Compound & Symmetry & Case & expt. & Method & Remark & Result \\
\hline
calcium magnesium antimonide (CaMg₂Sb₂) & P3̄m1 & - & volume 28.51 Å³/atom (diffraction) & GGA-PBEsol & - & volume 27.7 Å³ per atom \\
LaRuSi3 & I4mm & - & - & RPBE & - & volume 18.6 Å³ per atom \\
Co₅Mo₃ intermetallic & R32 & - & - & LDA & - & volume 11.8 Å³ per atom \\
cadmium copper oxide (CdCuO₂) & R3m & uniaxially strained by +0.5% along [0001] & - & MACE-MPA-0 (machine-learned potential) & - & elastic strain energy 0.137 meV/atom; σ_uniaxial (tensile > 0) 0.619 GPa \\
dhcp palladium & - & - & Pd (fcc, Fm-3m): bulk modulus 193 GPa (298 K, from elastic constants) & WC & - & bulk modulus B_0 210 GPa \\
half-Heusler IrMnSb & - & uniaxially strained by -1.2% along [001] & - & MACE-MPA-0 (machine-learned potential) & - & volume 19.0 Å³ per atom \\
titanium palladium nickel silicide (Ti₂PdNiSi₄) & Pm & - & - & revPBE & doubtful: it includes the strain energy of another functional's geometry & formation energy -0.39 eV atom⁻¹ \\
platinum cobalt silicide (PtCoSi) & P3m1 & - & - & vdW-DF2 & - & net magnetic moment μ 0.16 μB/atom \\
hafnium zirconium selenide (HfZr₂Se₆) & - & sheet & - & HSE06 & - & theoretical band-gap energy 1.10 eV \\
SnGeSi₂O₈ & Imm2 & (100) biaxial strain, ε = +1.2% & - & GGA-PBEsol & - & elastic strain energy 4.916 meV/atom; average in-plane stress (tensile positive) 7.180 GPa \\
HfSnTe₂Se₂ & C2 & [100] axis strained by +1.5%, remaining dimensions unchanged & - & GLLB-SC & - & theoretical min. direct gap 1.143 eV \\
potassium lithium tin nitride (KLiSnN₂) & P4̄m2 & - & - & WC & - & theoretical min. direct gap 0.626 eV \\
InGaSeTe & Fmmm & - & - & r²SCAN & doubtful: it includes the strain energy of another functional's geometry & formation energy -0.45 eV atom⁻¹ \\
potassium copper arsenide (K₃Cu₃As₂) & R3̄m & (0001) biaxial strain, ε = +3% & - & r²SCAN & - & out-of-plane strain normal to (0001) -2.199 % \\
tantalum germanide (Ta₃Ge) & Pm3̄m & - & - & r²SCAN & - & electronic density of states near the Fermi level (within about 0.2 eV) 0.842 states/eV per atom \\
RuIrCuAl & P4mm & - & - & GGA-PBEsol & - & electronic density of states near the Fermi level (within about 0.2 eV) 0.863 states/eV per atom; Fermi-surface average of v_F 2.736 10⁵ m/s; intraband plasma frequency ω_p (isotropic average) 4.274 eV; in-plane Drude plasma frequency 4.748 eV; unscreened plasma frequency along c 3.117 eV; orientationally averaged ρλ figure of merit 9.654 10⁻¹⁶ Ω m² \\
hafnium oxide & P4₂/nmc & uniaxially strained by +1.6% along [100] & unstrained HfO2 (P21/c): volume 11.53 Å³/atom (diffraction) & LDA & - & volume 10.6 Å³ per atom \\
rock-salt niobium nitride & - & - & volume 10.52 Å³/atom (diffraction) & AM05 & - & volume 10.7 Å³ per atom \\
Cs2AgCrCl6 & P-3m1 & +2% uniaxial strain along [11-20], other dimensions held & - & LDA & - & net magnetic moment μ 0.30 μB/atom \\
aluminum phosphide & - & sheet & - & r²SCAN & - & VBM depth below vacuum 5.55 eV \\
Pt₃Se₄S₂ & R3 & (0001) biaxial strain, ε = -2% & - & rev-vdW-DF2 & - & theoretical band-gap energy 0.00 eV \\
indium gallium oxide (InGa₃O₆) & R3 & [0001] axis strained by -2.25%, remaining dimensions unchanged & - & GGA-PBEsol & - & orientationally averaged effective hole mass (harmonic average) 1.583 m₀; elastic strain energy 5.251 meV/atom; σ_uniaxial (tensile > 0) -6.733 GPa \\
indium fluoride & Pm3̄m & (110) biaxial strain, ε = -3% & - & LDA & doubtful & orientationally averaged effective hole mass (harmonic average) 2.033 m₀ \\
FeSi-type RuGe & - & (111) biaxial strain, ε = +2% & - & SevenNet-0 (machine-learned potential) & - & elastic strain energy 6.403 meV/atom; average in-plane stress (tensile positive) 3.675 GPa \\